## SnCu2Ag (Amm2, No. 38)
DFT-PBEsol results
cell volume per atom: 15.4 Å³ per atom

## rhombohedral aluminium carbide
PET-OMAD-S (machine-learned potential) results
cell volume per atom: 11.5 Å³ per atom
measured: volume = 11.42 Å³/atom (diffraction)